Computed values

r2SCAN meta-GGA run on TlSbSe2 [P21/c, No. 14] finished: total magnetic moment per atom = 0.0 μB/atom
r2SCAN meta-GGA run on Ti5ZnSb2 [I4/mcm, No. 140] finished: total magnetic moment per atom = 0.0 μB/atom
r2SCAN+U run on Li2Co2(SO4)3 [Fmm2], element: Li finished: E_hull after complete Li extraction = 44 meV/atom
r2SCAN+rVV10 run on NiReCl6 [Fdd2, No. 43] finished: maximum local moment m_max = 1.79 Bohr magnetons, magnetisation μ0M = 0.06 T, energy of the lowest non-ferromagnetic order relative to the ferromagnetic state = -42.3 meV per magnetic atom
r2SCAN+rVV10 run on In3O4F [C2/m, No. 12] finished: V/N = 12 A^3/atom
HSE06 hybrid DFT run on Na4Hg3O4 [P4/mmm, No. 123] finished: calculated minimum direct band gap = 1.48 eV
r2SCAN+U run on Cs2RbCoF6 [Fm-3m, No. 225], treated as non-magnetic finished: ΔEf = -2.7 eV atom⁻¹
r2SCAN meta-GGA run on In2HfSe4 [P3m1, No. 156] finished: density ρ = 5.89 g/cm3, formation energy with respect to competing phases = 24 meV/atom, cohesive energy = 4.07 eV atom⁻¹
r2SCAN meta-GGA run on K3MnO3I [P63/m, No. 176] finished: maximum local moment m_max = 2.42 Bohr magnetons, magnetisation μ0M = 0.00 T, energy of the lowest non-ferromagnetic order relative to the ferromagnetic state = -156 meV per magnetic atom
HSE06 hybrid DFT run on PbFCl-type zirconium oxide sulfide finished: bulk modulus K at the HSE06 level = 186 GPa, HSE06 shear modulus G = 99 GPa, Young's modulus E from the HSE06 hybrid functional = 251 GPa
r2SCAN+U run on LiNi2MnO4 [I4/mcm, No. 140] finished: ΔEf = -1.6 eV atom⁻¹
r2SCAN meta-GGA run on ZrFe4P2 [P42/mnm] finished: maximum local moment m_max = 2.47 Bohr magnetons, magnetisation μ0M = 1.22 T, Fermi-level spin polarization magnitude = 45 %, energy of the lowest non-ferromagnetic order relative to the ferromagnetic state = 37 meV per magnetic atom
r2SCAN meta-GGA run on CuTe (cupric telluride) [Cmcm, No. 63] finished: total magnetic moment per atom = 0.0 μB/atom
r2SCAN meta-GGA run on Lu3HgN [Pm-3m, No. 221] finished: calculated band gap = 0.0 eV
r2SCAN meta-GGA run on K3Nb3O6(BO3)2 [P31m, No. 157] finished: V/N = 13 A^3/atom; vs measured: volume = 13.16 Å³/atom (diffraction)
r2SCAN meta-GGA run on SrPbFe2O5 [P4/nmm] finished: total magnetic moment per atom = 0.0 μB/atom
r2SCAN+rVV10 run on CsMoTc2As3 [P21/m, No. 11] finished: ΔEf = -0.4 eV atom⁻¹
PBE+U run on quadruple perovskite Cu3Mn4ThO12 finished: V/N = 10 A^3/atom; vs measured: volume = 9.96 Å³/atom (diffraction)
HSEsol run on BaHgO2 [P-31m, No. 162] finished: ΔEf = -1.6 eV atom⁻¹
r2SCAN meta-GGA run on Zr5AlSb3 [P63/mcm] finished: energy released on H2 uptake = 0.96 eV per molecule, H2 mass uptake (step 1) = 0.36 %
r2SCAN meta-GGA run on Cs2AgIrO5 [Fmm2, No. 42] finished: maximum local moment m_max = 0.59 Bohr magnetons, magnetisation μ0M = 0.00 T, energy of the lowest non-ferromagnetic order relative to the ferromagnetic state = -3 meV per magnetic atom
r2SCAN meta-GGA run on HfFe8Al4 [I4/mmm, No. 139] finished: density ρ = 6.96 g/cm3, formation energy with respect to competing phases = 84 meV/atom, cohesive energy = 4.64 eV atom⁻¹, N(EF) = 0.66 per eV per atom
HSE06 hybrid DFT run on LiBC (lithium borocarbide) [P63/mmc, No. 194] finished: calculated minimum direct band gap = 1.95 eV
HSEsol run on KNa2Zn3Sb3 [P-62m, No. 189] finished: total magnetic moment per atom = 0.0 μB/atom